formula & space group & system & method & remark & result & experiment \\
\hline
Mg2Ni3Si & R-3m & - & HSE06 & - & calculated band gap 0.00 eV & - \\
B3 titanium(III) nitride & - & - & PET-OMAD-S (machine-learned potential) & - & shear modulus (Hill average) 71.55 GPa; Young's modulus (Hill average) 192.2 GPa; energy relative to the rocksalt structure 383.4 meV/atom; Poisson's ratio (Hill average) 0.343; longitudinal speed of sound in a polycrystal 8.276 km/s; transverse speed of sound in a polycrystal 4.048 km/s & TiN (Fm-3m): shear modulus 173 GPa (Brillouin scattering), Young's modulus 440 GPa, Poisson's ratio 0.222 (ceramic, hot isostatically pressed at 180 MPa, about 99.3% dense, vibrating discs), longitudinal speed of sound 9.4 km/s (Brillouin scattering), transverse speed of sound 5.72 km/s (Brillouin scattering) \\
LiLa2RuO6 & C2/m & - & r2SCAN & not the ground state; without LO-TO splitting & highest zone-center phonon 705 cm⁻¹ & - \\
Ta3HfSi2 & Fmm2, no. 42 & - & r2SCAN & - & lattice constant a 5.088 Å; lattice constant b 8.888 Å; lattice constant c 8.772 Å; density 13.02 g/cm³; mean distance to the nearest neighbour 2.622 Å & - \\
Pd2Mg3 & P-3m1 & - & WC & - & density of states within about 0.2 eV of the Fermi level 0.379 states/eV per atom & - \\
MgS & R3m & - & r2SCAN+D4 & - & lowest optical phonon at the zone centre (negative if imaginary) 78.67 cm⁻¹; mean electronic relative permittivity 3.763; long-wavelength refractive index (mean over directions) 1.940; birefringence (extraordinary less ordinary index) 0.015 & MgS (B1, Fm-3m): refractive index 2.271 (at 589 nm); MgS (rock salt, Fm-3m): electronic permittivity 5.1 \\
RbKCd2As2 & P-3m1 & on the lattice of RbKCd2P2 & PET-OMAD-S (machine-learned potential) & - & lowest optical phonon at the zone centre (negative if imaginary) 34.59 cm⁻¹ & - \\
CuAuCs4As2 & C2/m, no. 12 & - & PBEsol & - & transverse speed of sound in a polycrystal 1.008 km/s; elastic Debye temperature 104.3 K & - \\
AuRb4I3 & Cmmm, no. 65 & - & PBEsol & - & elastic Debye temperature 104.1 K & - \\
AgSc2Mg & Fm-3m, no. 225 & - & r2SCAN+SOC & - & density of states within about 0.2 eV of the Fermi level 0.837 states/eV per atom; mean Fermi velocity 3.589 10⁵ m/s & - \\
Zn4KP3 & R-3m, no. 166 & - & BLYP & doubtful: it includes the strain energy of another functional's geometry & formation energy -0.34 eV per atom & - \\
Mg6SSe2Te3 & Pm, no. 6 & (100) plane strained biaxially by -1.2% & PBE0 & - & calculated smallest direct gap 3.472 eV & - \\
Bi2Ba3O5Se & P4/mmm, no. 123 & - & r2SCAN & - & hole mass (harmonic mean over directions) 0.184 m_e & - \\
Ti4RuCu & P4/mmm & - & HSE06 & - & lowest optical phonon at the zone centre (negative if imaginary) 106.6 cm⁻¹ & - \\
IrPbCsH6 & P3m1, no. 156 & cell parameters taken from RbPbIrH6 & optB88-vdW & - & calculated smallest direct gap 2.362 eV & - \\
In2AlGaSe6 & P1 & - & rev-vdW-DF2 & doubtful: it includes the strain energy of another functional's geometry & formation energy -0.59 eV per atom & - \\
Pt2Si & I4/mmm & -2.4% biaxial strain in the (100) plane & r2SCAN & - & volume 15.2 Å³ per atom & unstrained Pt2Si (I4/mmm): volume 15.49 Å³/atom (diffraction) \\
magnesite (magnesium carbonate) & - & pressurized to 5 GPa & PET-OMAD-S (machine-learned potential) & - & elastic constant C44 66.02 GPa; Poisson's ratio (Hill average) 0.254; longitudinal speed of sound in a polycrystal 8.788 km/s; transverse speed of sound in a polycrystal 5.050 km/s; elastic Debye temperature 805.1 K & MgCO3 (R-3c) at ambient pressure: C44 54.8 GPa (ultrasonic), Debye temperature 746.8 K (single crystal, 298 K, from elastic constants, Hill average from single-crystal elastic constants, ultrasonic pulse); MgCO3 (calcite type, R-3c) at ambient pressure: transverse speed of sound 4.751 km/s (298 K, Hill average of single-crystal stiffnesses, ultrasonic pulse); MgCO3 (magnesite, R-3c) at ambient pressure: Poisson's ratio 0.247, longitudinal speed of sound 8.2 km/s \\
Te2P2S & R-3m, no. 166 & - & PET-OMat-S+D3(BJ) (machine-learned potential) & - & lowest optical phonon at the zone centre (negative if imaginary) 61.82 cm⁻¹ & - \\
ordered HfTa0.5Nb0.5C2 & Pmm2, no. 25 & - & MACE-MPA-0 (machine-learned potential) & - & bulk modulus 316 GPa & - \\
ZrAuAl2 & P4/mmm & - & LDA & - & density of states within about 0.2 eV of the Fermi level 0.391 states/eV per atom; mean Fermi velocity 6.124 10⁵ m/s & - \\
Al2B3N4As & Imm2 & on the lattice of Al2B3N4P & PBEsol & - & density of states within about 0.2 eV of the Fermi level 0.045 states/eV per atom & - \\
Bi2SnS2Te2 & R3m, no. 160 & - & LDA & - & volume 28.1 Å³ per atom & - \\
SrAu5 & P6/mmm & - & HSE06 & doubtful & density of states within about 0.2 eV of the Fermi level 0.291 states/eV per atom & - \\